Simulation summary

* MgZn2O3 (Imm2): PBE0 theoretical smallest direct gap 3.870 eV; vs experimental value: MgZn2O3 (alloy, P63mc): band gap = 3.99 eV (film, optical transmission)
* BSi₂P (No. 122), at 8 GPa: HSE06 lowest optical phonon at the zone centre (negative if imaginary) 206.7 cm⁻¹
* SrPb2O2I2 (C2/m): vdW-DF-cx (remark: without LO-TO splitting) top optical phonon 407 cm-1
* NaHgSbTe4 (I-4): HSE06 (remark: doubtful) mean electron mass 0.38 m_e
* MgZn5S4Se2 (P3m1): optB86b-vdW theoretical smallest direct gap 1.578 eV
* Ru₃NbTaZr (No. 99): HSE06 (remark: doubtful: it includes the strain energy of another functional's geometry) energy of formation -0.54 eV/atom
* Al₅InN₄As₂ (No. 146), +2.4% biaxial strain in the (0001) plane, other dimensions held: r2SCAN energy relative to the unstrained cell 16.02 meV/atom, mean in-plane stress, positive in tension 6.436 GPa
* In₇N₂P₄As (No. 160), -2.25% uniaxial strain along [11-20], other dimensions held: r2SCAN lowest optical phonon at the zone centre (negative if imaginary) 28.15 cm⁻¹
* GaInPAs (No. 31): PET-OMat-S (machine-learned potential) highest zone-centre vibration of the computed cell 335.4 cm⁻¹
* Mg₃PCl₃ (No. 6): r2SCAN (remark: without LO-TO splitting) top optical phonon 439 cm-1
* TaInF6 (Fm-3m): r²SCAN+SOC hole mass (harmonic mean over directions) 1.207 m_e
* ZrTiBSe (P-6m2): r2SCAN volume 16.0 Å³/atom
* InPdAu₄ (No. 12): PET-OMat-S (machine-learned potential) (remark: without LO-TO splitting) top optical phonon 150 cm-1
* ε-SnCu₃ (No. 59), +3% shear strain between [010] and [100]: PBEsol density of states within about 0.2 eV of the Fermi level 0.266 states/eV per atom, energy relative to the unstrained cell 2.506 meV/atom, shear stress 1.884 GPa
* Sn2AsS (R-3m), -1.2% uniaxial strain along [11-20]: PBEsol theoretical band gap 0.00 eV
* MgGa2 (R-3m): LDA (remark: without LO-TO splitting) top optical phonon 281 cm-1
* wurtzite cadmium sulfide (No. 186), +1% uniaxial strain along [0001]: Stillinger-Weber (force field) volume 25.0 Å³/atom; vs experimental value: unstrained CdS (P63mc): volume = 25.12 Å³/atom (diffraction)
* InPt₂Y₂ (No. 71): r²SCAN+rVV10 density of states within about 0.2 eV of the Fermi level 0.517 states/eV per atom
* aluminum niobate (No. 65): LDA mean electron mass 0.85 m_e
* SrBiAsO6 (P312): r2SCAN highest zone-centre vibration of the computed cell 662.4 cm⁻¹, energy of mixing from SrBi2O6 and SrAs2O6 in the P-31m structure 28.18 meV/atom
* ZnCd₂S₃ (No. 156): HSE06 theoretical smallest direct gap 2.275 eV
* RuTaBaAs₂ (No. 119): mBEEF volume 22.2 Å³/atom
* MgBiS2I (C2/m): r2SCAN (remark: doubtful: differences from other cells or methods may come from unequal k-meshes, smearings or other settings) static permittivity 25.2
* AlGa₂Te₃ (No. 12), +2.4% uniaxial strain along [010]: rVV10 volume 31.9 Å³/atom